DFT results

Within PBE+D3(BJ), hexagonal VReS₄ in P6̄m2 (biaxially strained by +3% in the (0001) plane) is found to have an a-axis lattice constant of 3.227 Å, a c lattice constant of 11.35 Å, a ρ_calc of 5.928 g/cm³, a mean NN distance of 2.374 Å, a d_min(Re–first shell) of 2.392 Å and a distance from Re to its farthest first-shell neighbor of 2.392 Å.

Experiment gives AuTeI (P21/c) a = 7.313, b = 7.624, c = 7.255 Å (crystal structure determination, on the paper's own axes). Within PBE+D3(BJ), monoclinic AuTeI in P2₁/c (biaxially strained by -3% in the (010) plane) is found to have an a-axis lattice constant of 6.832 Å, a b of 7.819 Å, a c lattice constant of 7.199 Å, a ρ_calc of 8.097 g/cm³, a mean NN distance of 2.674 Å and a d_min(Te–first shell) of 2.662 Å.